DFT results

CuPt-ordered Ga0.5Al0.5As (11-20), 6.0 Å thick film by LDA -> calculated Eg (direct) 0.407 eV
K2ClI [R-3m], (11-20) surface, 4.5 Å film by LDA -> calculated Eg (direct) 3.903 eV
ordered Ge0.25Si0.75 (0 0 1) [#12], H-terminated 6.7 Å slab by r2SCAN -> calculated Eg (direct) 2.046 eV
ordered In0.5Al0.5N [#156] by LDA -> calculated Eg (direct) 1.070 eV [lab value: In0.5Al0.5N (alloy, wurtzite, P63mc): optical gap 2.56 eV (film, sputtered on sapphire, degenerate n-type 10^20-10^21 cm-3, Burstein-Moss shifted)]
GaAlO3 [R-3], (0001) surface, 8.9 Å film by HSE06@PBE -> calculated Eg (direct) 5.237 eV [lab value: GaAlO3 (alloy, R-3c): band gap 6.45 eV (film, XPS energy-loss onset)]
Ge2CO2 [#119], sheet, number of layers: 5 by HSE06@PBE -> calculated Eg (direct) 2.797 eV
rock-salt RbF [Fm-3m], (001) surface, 8.6 Å film by HSE06@PBE -> calculated Eg (direct) 6.851 eV [lab value: bulk RbF (rocksalt, Fm-3m): band gap 10.5 eV (80 K, direct, Γ15(3/2)-Γ1 interband threshold, optical absorption)]
Ga2AlSb3 (0 1 0) [#44], 19.5 Å thick film by HSE06@PBE -> calculated Eg (direct) 1.508 eV
SnSb2Te4 [#166], sheet, number of layers: 2 by HSEsol -> calculated Eg (direct) 0.517 eV
HfSiC2 [#156] by HSE06@PBE -> calculated Eg (direct) 2.133 eV
ordered Mg0.2Cd0.6Hg0.2Te (1 0 0) [#44], 9.4 Å thick film by PBE -> calculated Eg (direct) 1.205 eV
HfSn2Se6 [#12] by HSE06@PBE -> calculated Eg (direct) 1.139 eV
NaLaO2 [#141] by HSEsol -> calculated Eg (direct) 4.449 eV
CsCl-type KCl (1 1 0), 7.9 Å thick film by PBE0@PBE -> calculated Eg (direct) 6.161 eV [lab value: bulk KCl (Fm-3m): band gap 8.7 eV]
LiAlF4 (1 1 0) [#215], 8.8 Å thick film by HSE06@PBE -> calculated Eg (direct) 8.980 eV
ordered KCl0.5Br0.5 (11-20) [#166], 8.8 Å thick film by HSE06 -> calculated Eg (direct) 5.298 eV
BiSbSeTe2 [#160], sheet, number of layers: 2 by PBE0@PBE -> calculated Eg (direct) 1.219 eV
1T-HfS2 [P-3m1], sheet, 4 layers by optB86b-vdW -> calculated Eg (direct) 1.876 eV
HfSnS4 (1 1 0) [#74], 5.2 Å thick film by HSE06@PBE -> calculated Eg (direct) 2.199 eV
Al6As4SbP [Cm], (010) surface, 12.3 Å film by HSE06@PBE -> calculated Eg (direct) 1.940 eV
Rb2CdCl4 [I4/mmm] by HSE06 -> calculated Eg (direct) 5.206 eV
Na3Cl2Br (1 1 0) [#139], 11.4 Å thick film by PBE0@PBE -> calculated Eg (direct) 6.700 eV
wurtzite AlN [P63mc], (10-10) surface, 13.5 Å film by PBE -> calculated Eg (direct) 2.867 eV [lab value: bulk AlN (wurtzite, P63mc): band gap 6.2 eV (298 K)]
alpha-cristobalite SiO2 [P43212], (100) surface, 5.0 Å film by r2SCAN+D3(BJ) -> calculated Eg (direct) 6.551 eV [lab value: bulk SiO2 (P42/mnm): optical gap 8.75 eV (single crystal, 290 K, optical absorption threshold)]
zincblende Si0.5Ge0.5 (1 1 0) [#216], H-terminated 15.7 Å slab by PBEsol -> calculated Eg (direct) 0.774 eV
chalcopyrite CdGeAs2 (1 1 0), 4.2 Å thick film by PW91 -> calculated Eg (direct) 1.040 eV [lab value: bulk CdGeAs2 (I-42d): band gap 0.53 eV (0 K)]
ordered SnSe0.75S1.25 [#8], sheet, 1L by HSE06@PBE -> calculated Eg (direct) 1.696 eV [lab value: bulk SnSe0.75S1.25 (alloy, P-3m1): optical gap 1.71 eV (300 K, piezoreflectance)]
KBiS2, (11-20) film, about 10 Å thick, with Na for the outermost K by HSE06@PBE -> calculated Eg (direct) 1.732 eV
HfO2 [Pca21] by PBE0@PBE -> calculated Eg (direct) 7.218 eV [lab value: HfO2 (monoclinic, P21/c): smallest direct gap 5.61 eV (powder, 300 K, diffuse reflectance)]
W2S3Te [Pmn21], sheet, 1 layer by LDA -> calculated Eg (direct) 1.632 eV
c-BN (1 1 0), 8.9 Å thick film by PBEsol -> calculated Eg (direct) 2.626 eV [lab value: BN (hexagonal (layered), P63/mmc): smallest direct gap 6.42 eV (film, 300 K, photocurrent excitation spectroscopy)]
10H-PbI2, sheet, number of layers: 2 by HSE06@PBE -> calculated Eg (direct) 3.151 eV [lab value: PbI2 (R-3m): band gap 2.8 eV (film, 2 layers, scanning tunnelling spectroscopy)]